{"compound": "diopside (MgCaSi2O6)", "method": "r²SCAN+D4", "C33 [GPa]": 285, "C44 [GPa]": 84.4, "C66 [GPa]": 80.0}
{"compound": "beta-Ga2O3", "space_group": "#12", "method": "HSE06+D3", "C33 [GPa]": 365, "C44 [GPa]": 58.1, "C66 [GPa]": 100}
{"compound": "BiMn2O5", "space_group": "Pbam", "method": "revPBE+D3", "remark": "D3 may have made this false", "C33 [GPa]": 266, "C44 [GPa]": 78.3, "C66 [GPa]": 67.3}
{"compound": "rutile TiO2", "experiment": "C33 483.95 GPa (rutile, single crystal, 298 K), C44 124 GPa (rutile, 298 K), C66 194 GPa (rutile, single crystal, 293 K)", "method": "PBE+D3", "C33 [GPa]": 484, "C44 [GPa]": 118, "C66 [GPa]": 226}
{"compound": "NaCl-type BaS", "method": "RPBE", "C33 [GPa]": 76.4, "C44 [GPa]": 18.9, "C66 [GPa]": 18.9}
{"compound": "V2Ni3O8", "space_group": "#64", "method": "revPBE", "C33 [GPa]": 201, "C44 [GPa]": 58.0, "C66 [GPa]": 54.0}
{"compound": "tetragonal Pb2CsBr5", "method": "LAK", "C33 [GPa]": 18.8, "C44 [GPa]": 9.1, "C66 [GPa]": 15.0}
{"compound": "hexagonal close-packed Tl", "experiment": "C33 52.8 GPa (single crystal, 300 K, ultrasonic pulse-echo), C44 7.3 GPa (hexagonal, single crystal, 298 K, adiabatic), C66 2.7 GPa (hcp, 300 K)", "method": "HSEsol", "C33 [GPa]": 64.2, "C44 [GPa]": 10.2, "C66 [GPa]": 4.3}
{"compound": "baddeleyite (ZrO2)", "method": "optB86b-vdW", "C33 [GPa]": 213, "C44 [GPa]": 86.5, "C66 [GPa]": 129}
{"compound": "permingeatite (Cu3SbSe4)", "method": "vdW-DF-cx", "C33 [GPa]": 81.2, "C44 [GPa]": 27.1, "C66 [GPa]": 24.4}
{"compound": "B1 LiCl", "experiment": "C44 24.6 GPa (NaCl structure, single crystal, 298 K, adiabatic, ultrasonic)", "method": "r²SCAN+D3", "C33 [GPa]": 68.5, "C44 [GPa]": 28.9, "C66 [GPa]": 28.9}
{"compound": "zinc blende InAs", "space_group": "#216", "experiment": "C44 39.6 GPa (single crystal, 300 K)", "method": "revTPSS", "C33 [GPa]": 74.6, "C44 [GPa]": 33.8, "C66 [GPa]": 33.8}
{"compound": "monoclinic WMgO4", "method": "rVV10", "C33 [GPa]": 274, "C44 [GPa]": 72.6, "C66 [GPa]": 41.7}
{"compound": "CrYO4", "space_group": "#141", "method": "B3LYP", "C33 [GPa]": 310, "C44 [GPa]": 51.6, "C66 [GPa]": 19.0}
{"compound": "eulytine (Bi4Si3O12)", "method": "rev-vdW-DF2", "C33 [GPa]": 143, "C44 [GPa]": 49.4, "C66 [GPa]": 49.4}
{"compound": "Ti2GaN", "space_group": "P63/mmc", "method": "r²SCAN+D3", "C33 [GPa]": 319, "C44 [GPa]": 136, "C66 [GPa]": 127}